{"compound": "InTe", "space_group": "P-6m2", "experimental value": "InTe (I4/mcm): formation enthalpy -71.2 kJ/mol (298.15 K, direct synthesis in a calorimetric bomb)", "method": "HSE06+D3(BJ)", "remark": "doubtful: it includes the strain energy of another functional's geometry", "E_form [eV atom⁻¹]": -0.36}
{"compound": "Ti3VC3N", "space_group": "R3m", "method": "PET-OMat-S (machine-learned potential)", "E_form [eV atom⁻¹]": -1.03}
{"compound": "NiAuIn4", "space_group": "P4/mmm", "method": "GGA-PBEsol", "E_form [eV atom⁻¹]": -0.20}
{"compound": "CsRbK4Te2H2", "space_group": "I4/mmm", "method": "GGA-PBEsol", "E_form [eV atom⁻¹]": -0.68}